PBEsol predicts that triclinic Y6CoBr10 (space group P-1, #2) (under uniaxial strain of -1% in the [100] direction) (remark: doubtful: the cells may differ in a second way, such as a distortion that only some of them made, so their differences needn't come from the stated change) has a largest on-site spin moment of 0.067 Bohr magnetons, an E_strain of 1.000 meV atom⁻¹ and a uniaxial stress σ (positive in tension) of -0.453 GPa.
GLLB-SC gives monoclinic ordered W0.25Mo0.75S1.5Se0.5 (space group Pm, #6) an orientationally averaged effective hole mass (harmonic average) of 0.803 mₑ.
PBEsol gives monoclinic SiCO4 (space group P21, #4) a cell volume per atom of 9.9 Å³/atom.
PBEsol gives Li2NbOsS6 (space group R-3) (at 6 GPa) a cell volume per atom of 15.8 Å³/atom.
MACE-MPA-0 (machine-learned potential) gives trigonal ordered In0.5Ga0.5As (space group P3m1, #156) (+0.8% isotropic strain within the (0001) plane) (remark: without LO-TO splitting) a highest phonon wavenumber at q = 0 (without LO–TO splitting) of 234 cm⁻¹.
r2SCAN+D3(BJ) predicts that tetragonal KLiSe (space group P4/nmm, #129) (uniaxial strain ∥ [100]: +1.6%, transverse dimensions constant) has a lowest ω_opt(Γ) (< 0 if imaginary) of 92.67 cm⁻¹, a mean electronic dielectric constant ε_∞ of 3.716 and a n_avg (long-wavelength limit, mean over directions) of 1.928.
PET-OMat-S (machine-learned potential) gives trigonal InGaAlSb3 (space group P3m1, #156) a cell volume per atom of 32.3 Å³/atom.
PBE predicts that orthorhombic ordered Hf0.5Ti0.5WO4 (space group Cmm2, #35) (+0.75% isotropic strain within the (001) plane) has a density of states N(E) averaged over approximately E_F ± 0.4 eV of 0.429 states/eV per atom, an E_strain of 1.188 meV atom⁻¹ and an average of the two in-plane principal stresses (tension taken as positive) of 2.527 GPa.
PBEsol predicts that trigonal TiSiC2 (space group P3m1, #156) (under uniaxial strain of +1% in the [0001] direction) (remark: doubtful) has a total (electronic + ionic) dielectric constant of 23.4.
PBEsol gives Ge3Si3N8 (space group C2) (-1.6% biaxial strain in the (001) plane) a m_e* of 0.42 mₑ.
LDA predicts that monoclinic TaPtSe4 (space group P2/m, #10) has a cell volume per atom of 21.3 Å³/atom.
PBEsol gives hexagonal TiAl (space group P-6m2, #187) (-2% isotropic strain within the (0001) plane) a lattice parameter a of 2.788 Å, a c-axis length of 4.671 Å, a theoretical density of 3.954 g/cm³, a mean NN distance of 2.788 Å, a shortest bond length from Al to its first coordination sphere of 2.788 Å and a largest Al–ligand distance in the first coordination shell of 2.836 Å. When unstrained TiAl (P4/mmm) is measured, the density is 3.8 g/cm³.
SevenNet-0 (machine-learned potential) predicts that tetragonal ordered SrHf0.5Ti0.5O3 (space group I4/m, #87) has a cell volume per atom of 13.1 Å³/atom.
optB88-vdW predicts that Pd2InAl3 (space group Fmm2) (on the lattice of Cu2InAl3) has a density of states N(E) averaged over approximately E_F ± 0.2 eV of 0.341 states/eV per atom.
PBE predicts that Fe6Co5Ni (space group Pmmm) (-1.6% uniaxial strain along [010]) has a largest Co–ligand distance in the first coordination shell of 2.466 Å and a mean transverse strain ε_trans of 0.631 %.
PBE gives orthorhombic Ba2TiSnO6 (space group Pmm2, #25) a formation energy from the elements of -2.60 eV atom⁻¹.
PBE predicts that zinc blende AlP (space group F-43m, #216) (using the GaP cell parameters) has a VRH Poisson's ratio of 0.247, a polycrystalline longitudinal sound velocity of 7.840 km s⁻¹, a v_t (polycrystal) of 4.541 km s⁻¹ and an elastic-constant Debye temperature T_D of 541.3 K. In experiments on unstrained AlP (F-43m), the Debye temperature is 687 K (300 K).
PBEsol predicts that trigonal ordered In0.5Al0.5N (space group P3m1, #156) (biaxially strained by +1% in the (0001) plane, cell otherwise fixed) has a lowest ω_opt(Γ) (< 0 if imaginary) of 144.9 cm⁻¹.
PBEsol gives Bi2FeAlO6 (space group C2/m) (at 4 GPa) a density of states N(E) averaged over approximately E_F ± 0.2 eV of 0.281 states/eV per atom and a spin polarisation near the Fermi level of -59.48 %.
PET-MAD-S 1.6 (machine-learned potential) gives MoRh9 (space group P-6m2) an incompressibility of 246 GPa.
rigid-ion Morse (force field) predicts that monoclinic ordered Sn0.5Si0.5O2 (space group P21, #4) (biaxially strained by +1.6% in the (100) plane, cell otherwise fixed) has an average of the two in-plane principal stresses (tension taken as positive) of 0.338 GPa.
PBE predicts that a sheet of SnO (remark: without LO-TO splitting) has a highest phonon wavenumber at q = 0 (without LO–TO splitting) of 508 cm⁻¹.
LDA gives rhombohedral YCrO3 (space group R-3c, #167) (-1.5% isotropic strain within the (0001) plane) a largest on-site spin moment of 2.444 Bohr magnetons. In experiments on YCrO3 (Pnma), the ordered moment is 2.45 μB (for Cr, at 12 K, by neutron diffraction, on a powder).
PBE+D3(BJ) gives trigonal ordered AlSe0.75S0.25 (space group P3m1, #156) (biaxially strained by -1.5% in the (0001) plane, cell otherwise fixed) an E_strain of 4.713 meV atom⁻¹ and an average of the two in-plane principal stresses (tension taken as positive) of -1.981 GPa.